Simulation summary

PBEsol run on tetragonal TaScO4 in I41md, (110) surface, 4.8 Å thick film finished: mean NN distance = 1.897 Å, film thickness t from the outermost nuclear positions = 4.366 Å, minimum interatomic distance = 1.841 Å
PBE run on Ge2PBr, substitutional I impurity at the Br site in a sheet, 1 out of 8 (remark: doubtful) finished: ionization energy = 5.41 eV
PBEsol run on white tin (Sn) finished: volume per atom = 26.9 A^3/atom [expt.: volume = 27.05 Å³/atom (diffraction)]
PBEsol run on rhombohedral SnInPBr in R3m, neutral vacancy on the P sublattice, pure-element reservoirs, 28-atom supercell finished: ΔEf = 0.43 eV
r2SCAN run on Zr4CN3 in C2/m, (010) surface, 4.9 Å film finished: DOS within ~0.2 eV of EF = 0.414 states/eV per atom
r2SCAN run on rhombohedral In4P3As in R3m, substitutional Cd impurity at the In site (site 4 of 4), 1 out of 16 finished: length of lattice vector a = 4.200 Å, lattice parameter c = 41.43 Å, ⟨d⟩ from the doped site to its 4 NNs = 2.563 Å, change in cell volume per atom = -0.153 %
PBE+D3(BJ) run on matlockite-type BaFI in P4/nmm, (100) surface, 9.2 Å film finished: electron affinity χ = 1.48 eV
LDA run on CrB-type CaSi, (001) surface, 7.7 Å thick film finished: work function Φ = 3.67 eV
PET-MAD-S 1.6 (machine-learned potential) run on orthorhombic Sn2SSe in Pmn21 finished: volume per atom = 26.8 A^3/atom
PBE+D3(BJ) run on trigonal In4TeSe2S in P3m1 finished: calculated largest Eg near the Fermi energy = 0.219 eV, calculated energy gap between occupied and unoccupied states = 0.219 eV
PBE+D3(BJ) run on triclinic Bi3Sb3Se4Te5 in P1, neutral interstitial Se, pure-element reservoirs, 30-atom supercell finished: ΔEf = 0.87 eV
PBEsol run on TaZr2HfS8, substitutional Lu impurity at the Zr site (site 1 of 2) in a sheet, 1 out of 4 finished: DOS within ~0.4 eV of EF = 0.193 states/eV per atom
PBE run on trigonal Cd2BaCSe in P3m1, neutral interstitial O, 30-atom supercell, -1% in-plane biaxial strain, (0001)-oriented in the ordered crystal's frame finished: largest displacement magnitude among host-lattice atoms = 0.564 Å
r2SCAN run on monoclinic PbSb2O3S3 in Cm finished: length of lattice vector a = 5.887 Å, b = 9.908 Å, lattice parameter c = 5.886 Å
PBE run on monoclinic Cd5S3Se2 in Cm, neutral vacancy on the Se sublattice (site 2 of 2), supercell of 30 atoms finished: calculated largest Eg near the Fermi energy = 0.922 eV, calculated energy gap between occupied and unoccupied states = 0.922 eV
PBEsol run on orthorhombic InScYN3 in Imm2 finished: average electron effective mass = 0.38 m_e
PET-MAD-S 1.6 (machine-learned potential) run on Ge3C in P3m1, neutral C vacancy, 36-atom cell, Ge-rich finished: ΔEf = 0.21 eV
SevenNet-0 (machine-learned potential) run on trigonal WHfN2 in P-3m1 finished: compression modulus = 411 GPa
r2SCAN run on TiSi, (010) film, about 8 Å thick, with Zr for the outermost Ti finished: DOS within ~0.2 eV of EF = 0.601 states/eV per atom
optB88-vdW run on Mg2Cd2HgTeSe4 in C2, (100) surface, 19.4 Å film (remark: doubtful: the cells may differ in a second way, such as a distortion that only some of them made, so their differences needn't come from the stated change) finished: ionization energy = 5.67 eV
PBEsol run on rhombohedral Al8C4S3O in R3m (remark: doubtful) finished: harmonic average of the effective mass of holes over crystal directions = 0.485 m_e
r2SCAN run on monoclinic wolframite NbScO4 finished: volume per atom = 11.7 A^3/atom
LDA run on Mg2Pd3O8 in P63mc, neutral Mg vacancy (6-fold site), 26-atom cell finished: M_tot per cell = 1.991 μB, highest spin moment of any atom = 0.194 μB
HSE06@PBE run on zinc-blende GaN, (110) surface, 4.9 Å thick film finished: electron affinity χ = 4.04 eV [expt.: GaN (P63mc): electron affinity = 4.1 eV]
r2SCAN run on orthorhombic Ta2ZrC3 in Pmmn, (010) surface, 9.1 Å thick film (remark: doubtful: it includes the strain energy of another functional's geometry) finished: surface energy = 1.51 J/m2
PBE run on rhombohedral AgIrLa2Sb2 in R3m, (11-20) surface, 9.5 Å thick film finished: mean NN distance = 2.761 Å, film thickness t from the outermost nuclear positions = 8.829 Å, minimum interatomic distance = 2.573 Å
MACE-MPA-0 (machine-learned potential) run on tetragonal GaMnNi2 in I4/mmm, (100) surface, 5.6 Å thick film finished: surface energy = 1.76 J/m2
HSE06@PBE run on scheelite-type CaSeO4, (001) surface, 8.7 Å thick film finished: calculated energy gap = 5.57 eV
PBEsol run on tetragonal GaSc2N3 in I4/mmm, (001) surface, 19.7 Å thick film finished: electron affinity χ = 3.33 eV
GFN1-xTB (tight binding) run on cubic Ag3LiI4 in P-43m finished: volume per atom = 34.5 A^3/atom
PW91 run on Y3Au2 in P4/mbm, (100) surface, 8.0 Å film finished: calculated energy gap = 0.00 eV
PET-OMat-S (machine-learned potential) run on triclinic Al3Ga3AsSb5 in P1, neutral As on the Sb site (site 3 of 5), pure-element reservoirs, 24-atom supercell finished: ΔEf = -0.48 eV